- tetragonal LaRhAu2 (space group I4/mmm, tetragonal): PET-OMat-S (machine-learned potential) (remark: without LO-TO splitting) top zone-centre optical mode 146 cm-1
- orthorhombic TiTa3Si2 (space group Fmm2, orthorhombic), biaxially strained by +1% in the (001) plane: PBEsol (remark: without LO-TO splitting) top zone-centre optical mode 427 cm-1
- orthorhombic V4AlMo3 (space group Fmmm, orthorhombic): SevenNet-0 (machine-learned potential) (remark: without LO-TO splitting) top zone-centre optical mode 281 cm-1
- ZnLaSn (space group P4/nmm): PBEsol (remark: without LO-TO splitting) top zone-centre optical mode 167 cm-1
- cassiterite (tin dioxide), (100)-plane biaxial strain: -3.6%, cell clamped out of plane: HSE06 (remark: without LO-TO splitting) top zone-centre optical mode 854 cm-1; vs experimental value: unstrained SnO2 (P42/mnm): highest zone-centre phonon 781 cm⁻¹ (Raman)
- cubic Ag3NbS4 (space group P-43m, cubic): PET-OMat-S+D3(BJ) (machine-learned potential) (remark: without LO-TO splitting) top zone-centre optical mode 379 cm-1
- rhombohedral ZnPbPAs (space group R3m, rhombohedral): PBEsol (remark: without LO-TO splitting) top zone-centre optical mode 289 cm-1
- VCrIr3Mn3 (space group P-6m2), +2% uniaxial strain along [11-20], other dimensions held: SevenNet-l3i5 (machine-learned potential) (remark: without LO-TO splitting) top zone-centre optical mode 319 cm-1
- orthorhombic HfTi2V6Mn3 (space group Immm, orthorhombic): PET-OMat-S (machine-learned potential) (remark: without LO-TO splitting) top zone-centre optical mode 307 cm-1
- tetragonal Rb2Ca2SbBi (space group P4mm, tetragonal): PBEsol (remark: without LO-TO splitting) top zone-centre optical mode 192 cm-1
- monoclinic InGeS3 (space group C2/m, monoclinic), biaxially strained by -2% in the (001) plane: rVV10 (remark: without LO-TO splitting) top zone-centre optical mode 408 cm-1
- ZrPdNiSi2 (space group I-4m2): HSE06 (remark: without LO-TO splitting) top zone-centre optical mode 514 cm-1
- monoclinic LiSe8 (space group C2/m, monoclinic): rVV10 (remark: without LO-TO splitting) top zone-centre optical mode 335 cm-1
- tetragonal NaLiTeO4 (space group I-4, tetragonal), +2.4% uniaxial deformation along [110]: PET-OMAD-S (machine-learned potential) (remark: without LO-TO splitting) top zone-centre optical mode 770 cm-1
- tetragonal Al3BN2P2 (space group P-4m2, tetragonal), biaxially strained by +1.6% in the (001) plane: optB88-vdW (remark: without LO-TO splitting) top zone-centre optical mode 689 cm-1
- Fe3Al (space group Fm-3m): HSE06 (remark: without LO-TO splitting) top zone-centre optical mode 295 cm-1